DFT results

Within DFT (LDA), In2SbSe [P4/mmm] (remark: without LO-TO splitting) is found to have a highest-frequency Γ mode without LO–TO splitting of 171 cm^-1. Within DFT (r2SCAN), MgPb3S4 [C2/m] (remark: without LO-TO splitting) is found to have a highest-frequency Γ mode without LO–TO splitting of 261 cm^-1. In2Al2PAs3 [P3m1] was studied in DFT-PBEsol (remark: without LO-TO splitting), where its highest-frequency Γ mode without LO–TO splitting equals 412 cm^-1. RbOsF6 [R-3m] was studied in DFT (r2SCAN) (remark: without LO-TO splitting), where its highest-frequency Γ mode without LO–TO splitting equals 680 cm^-1. Within DFT-PBEsol, Be3MgSeTe3 [R3m] (-0.8% uniaxial strain along [0001]) (remark: without LO-TO splitting) is found to have a highest-frequency Γ mode without LO–TO splitting of 541 cm^-1. Within SevenNet-l3i5 (machine-learned potential), TaZrMn4 [F-43m] (on the lattice of HfZrMn4) (remark: without LO-TO splitting) is found to have a highest-frequency Γ mode without LO–TO splitting of 219 cm^-1. Within PET-OMAD-S (machine-learned potential), AlSb (under +1.5% shear between [110] and [001]) (remark: without LO-TO splitting) is found to have a highest-frequency Γ mode without LO–TO splitting of 312 cm^-1. Experiment gives unstrained AlSb (F-43m) a highest zone-centre phonon of 319 cm⁻¹ (infrared reststrahlen reflectivity). Within rVV10, GeS [Pmn21] (remark: without LO-TO splitting) is found to have a highest-frequency Γ mode without LO–TO splitting of 216 cm^-1. BaCaNi [P21/m] was studied in DFT (r2SCAN) (remark: without LO-TO splitting), where its highest-frequency Γ mode without LO–TO splitting equals 178 cm^-1. Within PET-MAD-S 1.6+D3(BJ) (machine-learned potential), KRbMg3GeP4 [P2] (-2.4% [001] uniaxial strain) (remark: without LO-TO splitting) is found to have a highest-frequency Γ mode without LO–TO splitting of 389 cm^-1. CaAl2Se4 [I-4] was studied in SOGGA (remark: doubtful: it relaxed to a cell whose proportions differ from the given one's by over 8%; without LO-TO splitting), where its highest-frequency Γ mode without LO–TO splitting equals 385 cm^-1. Within hybrid DFT (HSE06), CuO [P42/mmc] (remark: without LO-TO splitting) is found to have a highest-frequency Γ mode without LO–TO splitting of 513 cm^-1. Experimentally, CuO (monoclinic tenorite, C2/c) has a highest zone-centre phonon of 633.5 cm⁻¹ (powder, in situ Raman). Within PET-MAD-S 1.6 (machine-learned potential), SrIn5 [P6/mmm] (remark: without LO-TO splitting) is found to have a highest-frequency Γ mode without LO–TO splitting of 133 cm^-1. Within PET-OMAD-S (machine-learned potential), D022 VNi3 [I4/mmm] (-0.75% biaxial strain in the (001) plane) (remark: without LO-TO splitting) is found to have a highest-frequency Γ mode without LO–TO splitting of 280 cm^-1. Within PET-OMat-S+D3(BJ) (machine-learned potential), Cs2Na2HgAs2 [R-3m] (remark: without LO-TO splitting) is found to have a highest-frequency Γ mode without LO–TO splitting of 234 cm^-1. Within DFT-PBEsol, YRuIr [Imma] (ε_biax = +3% in the (001) plane) (remark: without LO-TO splitting) is found to have a highest-frequency Γ mode without LO–TO splitting of 231 cm^-1.